When Ga substituting for Ge (Ga_{Ge}) in rhombohedral CGePbSn in R3m (Ga doping level: 14.3%) is calculated with r²SCAN, the DOS within ~0.4 eV of E_F is 0.213 states/eV per atom. We ran GGA-PBE on Pd2TeSe3 in P21 and found that its DOS within ~0.4 eV of E_F is 0.568 states/eV per atom. We ran PW91 on a 2D form of trigonal AsB in P3m1 (4 monolayers) and found that its CBM effective mass is 0.29 mₑ. When Co2NiSi6 in I4/mmm is calculated with GGA-PBEsol (remark: doubtful: it includes the strain energy of another functional's geometry), the enthalpy of formation is -0.50 eV per atom. We ran GGA-PBEsol on Ir substituting for Rh (Ir_{Rh}) in CsCl-type FeRh (1 of 16 replaced) and found that its a is 2.965 Å, its mean distance between the dopant and its 8 nearest neighbours is 2.565 Å and its per-atom volume change ΔV/V_0 is 0.215 %. We ran GGA-PBE on neutral Li at an interstitial site (Li_{i}) in monoclinic Hf2O8TiZr in Pm (supercell of 24 atoms) and found that its maximum host-atom displacement is 0.219 Å. We ran r²SCAN on cubic LuNi4Sb4Y3 in P-43m and found that its CBM effective mass is 0.74 mₑ. We ran DFT-LDA on Ag4Pb2SiGeS8 in C2 (remark: doubtful: it includes the strain energy of another functional's geometry) and found that its ΔE_mix vs. Aem2 Ag2PbGeS4 and Aem2 Ag2PbSiS4 is -0.616 meV/atom. When B substituting for C (B_{C}) (site 3 of 4) in trigonal C4Si3V in P3m1 (1 of 16 replaced) is calculated with GGA-PBEsol, the DOS within ~0.4 eV of E_F is 0.274 states/eV per atom, the spin polarization near the Fermi level is 28.90 %, the total spin moment m_s of the cell is 1.91 μB and the maximum site-projected spin moment is 0.515 μB. When Tl3NbSe4 in I-43m is calculated with GGA-PBE, the a is 8.041 Å, the density is 6.528 g/cc, the ⟨d_NN⟩ is 2.743 Å and the mean bond length at the Nb site for 4-fold coordination is 2.419 Å. When monoclinic In4S3Te3 in Cm is calculated with DFT-LDA (remark: doubtful: it includes the strain energy of another functional's geometry), the enthalpy of formation is -0.44 eV per atom. When a neutral vacant W site (Va_{W}) (site 1 of 2) in monoclinic MoS6W2 in Cm (pure-element reservoirs, 27-atom supercell) is calculated with PBE+D3(BJ), the defect formation enthalpy ΔH_f is 6.74 eV. We ran GGA-PBEsol on Al substituting for Ni (Al_{Ni}) in orthorhombic CoNiPt2 in Pmmm (Al doping level: 25%) and found that its a is 2.690 Å, its b is 3.601 Å, its c-axis length is 5.376 Å, its mean distance between the dopant and its 12 nearest neighbours is 2.659 Å and its per-atom volume change ΔV/V_0 is 1.138 %. In the lab, Ni (Fm-3m) shows a mean surface energy of 2.28 J/m² (crystal-vapor). When hcp Ni(0001) surface (8.0 Å thick) is calculated with GGA-PBEsol, the specific surface energy is 2.23 J m⁻². When rhombohedral HgSe2Zn in R3m is calculated with HSE, the calculated band-gap energy is 0.64 eV. When orthorhombic Al3Cu2Ir(100) surface in Cmmm (8.4 Å thick) is calculated with GGA-PBE, the DOS within ~0.2 eV of E_F is 0.271 states/eV per atom. We ran r²SCAN on the (10-10) surface of TaN in P-62m (10.6 Å film) (remark: doubtful: it includes the strain energy of another functional's geometry) and found that its specific surface energy is 3.55 J m⁻². In experiments on bulk Ge2Hf (Cmcm), the band gap is 0 eV (a metal, no gap). When orthorhombic Ge2Hf(001) surface in Cmcm (5.6 Å thick) is calculated with r²SCAN, the calculated band-gap energy is 0.00 eV. We ran r2SCAN+D3(BJ) on a 2D form of monoclinic SSb4Se2Te3 in Cm (1 ML) (remark: doubtful) and found that its E_vac − E_CBM is 4.44 eV. When the (001) surface of Y5Ru2 in C2/c (7.1 Å film) is calculated with GGA-PBE, the work function is 2.57 eV. When tetragonal CeFeSi(100) surface in P4/nmm (4.0 Å thick) is calculated with GGA-PBEsol, the VBM depth below vacuum is 3.28 eV. We ran WC on a neutral Mo-on-As antisite (next to 2 Hf and 4 Mo) in HfMoAs2 in Imm2 (36-atom cell, from the pure elements) (remark: doubtful: it includes the strain energy of another functional's geometry) and found that its defect formation enthalpy ΔH_f is 3.08 eV. In the lab, SnSe2 (P-3m1) shows a volume of 25.74 Å³/atom (diffraction). When 1T-SnSe2 in P-3m1 is calculated with PBE+D3(BJ), the atomic volume is 25.5 Å³/atom. Experiment gives NTi (Fm-3m) a work function of 4.5 eV. We ran GGA-PBEsol on NTi(001) surface (4.2 Å thick) and found that its work function is 2.64 eV.